crystal  space group  system  functional  volume [Å³ per atom]  lab value
SnV2HfS8  P2/m  -  r²SCAN+D3(BJ)  20.2  -
CH3GeNO  Pnma  -  rVV10  12.5  -
TaHf2Se6  R-3  +0.8% biaxial strain in the (0001) plane  rev-vdW-DF2  23.9  -
Pb2Au5Ca  Immm  -  MACE-MPA-0 (machine-learned potential)  24.2  -
LuAlLa2O6  Pm  +2% uniaxial strain along [001]  PBEsol  16.4  -
SnAlFe  I4mm  -  r2SCAN  15.4  -
CdZnGe2As4  I-4  -  optPBE-vdW  25.3  -
ZnAs2  P-3m1  -  LDA  18.0  ZnAs2 (P21/c): volume 23.29 Å³/atom (diffraction)
Ti2ZrMoS8  P2/m  -1.5% uniaxial strain along [100]  rVV10  20.0  -
LuTiZr6  P-6m2  -  PBEsol  22.2  -
ZnPb4SeTe4  I4/mmm  -  GFN1-xTB (tight binding)  28.9  -
AlCuTe2  Fdd2  -  PBEsol  26.9  -